First-principles data

crystal	symmetry	experiment	functional	result
monoclinic FeO₄Tc	C2/m, No. 12	-	r2SCAN+U	shear modulus G 91 GPa; E 240 GPa
tetragonal AgNa₂O₄P	I4̄2m, No. 121	-	HSE	calculated energy gap 3.38 eV
O1-NiO2	P-3m1	-	r²SCAN	volume per atom 10.2 Å3/atom
Cr2CBr2	P-3m1	-	r2SCAN+rVV10	mass density 5.61 g/cm3; formation energy with respect to competing phases 100 meV/atom; cohesive energy per atom 4.14 eV per atom
Hg3S2I2	R-3m	-	HSE	calculated min. direct gap 2.91 eV
α-Cs2MoO4	Pnma	formation enthalpy = -1510 kJ/mol (298 K, thermochemical tables)	HSE	formation energy -2.12 eV per atom
monoclinic Cl₅O₂PS	P2₁, No. 4	-	r2SCAN+D4	formation energy -0.99 eV per atom
NaCl-type cerium phosphide	-	-	GGA-PBE	net magnetization 0.30 μB per atom
rhombohedral magnesium tellurite	R3̄, No. 148	-	HSE	calculated min. direct gap 4.96 eV
triclinic Ge₂Na₂O₇Th	P1̄, No. 2	-	r²SCAN	volume per atom 15.2 Å3/atom
rhombohedral Cl₂Cu₃H₆HgO₆	R3̄m, No. 166	-	r²SCAN	calculated min. direct gap 1.53 eV
monoclinic Cs₃HP₂Zn	Cm, No. 8	-	r²SCAN	volume per atom 41.0 Å3/atom
K2CuScF6	Fm-3m	-	r²SCAN	volume per atom 14.8 Å3/atom
trigonal cadmium bromide	P3̄m1, No. 164	-	the Bethe-Salpeter equation (on r2SCAN's bands)	lowest singlet exciton binding energy from the Bethe–Salpeter equation 0.469 eV; energy of the first bright exciton relative to the lowest singlet exciton 328 meV; energy spacing from the lowest singlet exciton (S_1) to the first nondark one 328 meV; singlet–triplet energy gap ΔE_ST 146.8 meV
corundum (alumina)	-	-	AFQMC on cohesion (against r2SCAN)	AFQMC correction to the cohesive energy 0.01 eV per atom
α-sodium thioantimonate	-	-	r2SCANh	calculated min. direct gap 3.15 eV; calculated E_g^SOC 3.15 eV; mass density 2.85 g/cm3; formation energy with respect to competing phases -20 meV/atom
orthorhombic LiLuO₄Pb	Cmc2₁, No. 36	-	r²SCAN	formation energy -2.21 eV per atom
trigonal AgBi₂LiSe₄	P3̄m1, No. 164	-	HSE	calculated energy gap 1.18 eV
TmIr4B4	P42/nmc	-	GGA-PBE	formation energy -0.50 eV per atom
pseudowollastonite-type SrGeO3	C2/c	-	r²SCAN	formation energy -2.52 eV per atom
Na2BiF6	P42/mnm	-	TASK	excess of the minimum direct energy gap over E_g (DFT, TASK functional) 2.47 eV
nitratine (NaNO3)	R-3c	shear modulus = 12 GPa (nitratine, single crystal, 298 K, isotropic average)	r2SCAN+rVV10	shear modulus G 17 GPa; E 44 GPa
tetragonal CsF₄Fe	I4̄2m, No. 121	-	r2SCAN+U	calculated energy gap 4.51 eV
rhombohedral KPt₂S₃	R3̄m, No. 166	-	r²SCAN	energy released on O₂ uptake 4.61 eV per molecule; gravimetric O₂ uptake in the first step 6.1 %
trigonal AlNi₃Zn₂	P3̄m1, No. 164	-	r²SCAN	volume per atom 11.6 Å3/atom
triclinic Cr₅O₁₆V₃	P1, No. 1	-	r2SCAN+U	volume per atom 9.8 Å3/atom
monoclinic CsCu₄Se₄	P2₁/m, No. 11	-	r2SCAN+rVV10	mass density 5.15 g/cm3; formation energy with respect to competing phases 48 meV/atom; cohesive energy per atom 3.54 eV per atom; D(E_F) 0.60 per eV per atom
tetragonal BGaS₄Zn	I4̄, No. 82	-	r2SCANh	calculated min. direct gap 3.10 eV; mass density 3.62 g/cm3
monoclinic Cr₂NbO₆	P2₁, No. 4	-	r2SCAN+U	volume per atom 10.4 Å3/atom
monoclinic As₃InTl₄	Pc, No. 7	-	HSE	calculated energy gap 0.00 eV
B11 AuTi	-	-	GGA-PBE	mass density 11.85 g/cm3; formation energy with respect to competing phases -16 meV/atom; cohesive energy per atom 4.61 eV per atom; D(E_F) 0.53 per eV per atom
rhombohedral Br₆Na₃W	R3̄, No. 148	-	r2SCAN+rVV10	maximum local magnetic moment 1.96 μ_B; spontaneous magnetization 0.00 T; energy of the lowest non-ferromagnetic order relative to the ferromagnetic state -3 meV per magnetic atom